Simulation summary

MACE-MPA-0 (machine-learned potential) predicts that HfGeSi2O8 [P3m1] has an average volume per atom of 21.2 A^3/atom.
DFT-PBE gives Ti3V3Sn5 [P63/mmc] an average volume per atom of 18.8 A^3/atom.
PBE+D3(BJ) predicts that In2PCl [R3m] has an average volume per atom of 30.7 A^3/atom.
GFN1-xTB (tight binding) gives ordered MoSe0.5S1.5 [P3m1] (remark: doubtful: it relaxed to a cell whose proportions differ from the given one's by over 8%) an average volume per atom of 18.5 A^3/atom.
rev-vdW-DF2 predicts that ordered CdS0.25Se0.25Te0.5 [Pm] has an average volume per atom of 25.5 A^3/atom.
DFT-PBEsol gives delafossite PdCoO2 an average volume per atom of 10.1 A^3/atom.
DFT-PBEsol predicts that PbSnHfTiO6 [F-43m] has an average volume per atom of 12.8 A^3/atom.
EAM (force field) predicts that Pt3Al7 [Im-3m] has an average volume per atom of 16.8 A^3/atom.
DFT-PBE gives ordered Ba0.5Sr0.5TiO3 [Pm] ([100] axis strained uniaxially by -3%) an average volume per atom of 12.8 A^3/atom.
DFT-PBEsol gives ordered W0.5Mo0.5Ge0.5Si1.5 [Amm2] (+0.5% (100) biaxial strain) an average volume per atom of 13.8 A^3/atom.
DFT-PBE gives HfZrSi2 [Pmc21] an average volume per atom of 17.4 A^3/atom.
DFT-PBEsol gives TiNiCu2Al8 [P422] (+1.2% (110) biaxial strain) an average volume per atom of 15.3 A^3/atom.
PET-OMat-S (machine-learned potential) predicts that InAlPSb [P3m1] has an average volume per atom of 28.0 A^3/atom.
Tersoff (force field) predicts that ordered Ge0.25Si0.75 [Pmm2] (at 2 gigapascals) has an average volume per atom of 20.2 A^3/atom.
DFT (LDA) predicts that Mn4Ni3Pd [Im-3m] (+2% (111) biaxial strain) has an average volume per atom of 12.0 A^3/atom.
Experimentally, GaAs (F-43m) has a volume of 22.59 Å³/atom (diffraction). DFT-PBE gives WZ gallium arsenide an average volume per atom of 24.2 A^3/atom.
In the lab, Sb2Te3 (R-3m) shows a volume of 31.24 Å³/atom (diffraction). PBE+D3(BJ) gives Sb2Te3 [R-3m] an average volume per atom of 31.4 A^3/atom.
PET-OMAD-S (machine-learned potential) gives LiLaTi2O6 [I-42m] (at 3 gigapascals) an average volume per atom of 11.0 A^3/atom.
SevenNet-0 (machine-learned potential) gives Y2LuScO6 [P3m1] an average volume per atom of 12.9 A^3/atom.
DFT-PBE gives ordered In0.5Al0.25Ga0.25As [Pm] an average volume per atom of 26.4 A^3/atom.
GFN1-xTB (tight binding) predicts that Ti6CN5 [P2/m] has an average volume per atom of 9.3 A^3/atom.
Experimentally, ScCu (Pm-3m) has a volume of 17.26 Å³/atom (diffraction). DFT-PBE gives B2 ScCu an average volume per atom of 17.3 A^3/atom.
DFT-PBEsol gives CsNdNi4As4 [C2/m] an average volume per atom of 18.7 A^3/atom.
GFN1-xTB (tight binding) predicts that AlGa4P3As2 [R3m] has an average volume per atom of 22.7 A^3/atom.
PET-OMAD-S+D3(BJ) (machine-learned potential) gives HfTiO4 [I-4m2] an average volume per atom of 12.4 A^3/atom.
DFT (LDA) predicts that β-cobalt aluminide has an average volume per atom of 11.0 A^3/atom.
Measurements on unstrained AuAl2 (Fm-3m) find a volume of 18.00 Å³/atom (diffraction). DFT-PBE predicts that fluorite-type purple plague ([001] axis strained uniaxially by -0.8%) has an average volume per atom of 18.5 A^3/atom.
Stillinger-Weber (force field) gives ordered Cd0.5Hg0.5S0.5Te0.5 [Pmm2] (-1% (001) biaxial strain) an average volume per atom of 28.8 A^3/atom.
As measured, unstrained Gd2O3 (Ia-3) has a volume of 15.70 Å³/atom (diffraction). MACE-MPA-0+D3(BJ) (machine-learned potential) predicts that hexagonal gadolinium oxide [P-3m1] ([11-20] axis strained uniaxially by -3%) has an average volume per atom of 14.1 A^3/atom.
rev-vdW-DF2 gives ordered Mg0.5Zn0.5SnO2 [P4mm] an average volume per atom of 17.6 A^3/atom.
Measurements on CuAlO2 (P63/mmc) find a volume of 9.99 Å³/atom (diffraction). optB86b-vdW+U gives 2H-CuAlO2 [P63/mmc] an average volume per atom of 10.0 A^3/atom.
DFT-PBE gives W6PtPd [P4/mmm] an average volume per atom of 15.8 A^3/atom.